{"compound": "Ir6Zn3Al2Ga", "space_group": "Immm", "system": "+1.2% shear strain between [001] and [010]", "method": "r2SCAN+SOC", "density of states N(E) averaged over approximately EF ± 0.4 eV [states/eV per atom]": 0.310}
{"compound": "YSc2Ga3N6", "space_group": "P-3m1", "method": "DFT-HSE06", "calculated minimum direct band gap [eV]": 1.879}
{"compound": "RbAu3Te2", "space_group": "P-3m1", "method": "PBEsol+D3(BJ)", "remark": "doubtful: it relaxed to a cell whose proportions differ from the given one's by over 8%", "lowest zone-center optical phonon frequency (negative if imaginary) [cm-1]": 25.53}
{"compound": "MgGeN2", "space_group": "I-42d", "system": "-2.4% biaxial strain parallel to (110)", "experiment": "MgGeN2 (Pna21): band gap = 4.28 eV (film, optical transmittance)", "method": "DFT-HSE06", "calculated minimum direct band gap [eV]": 4.149}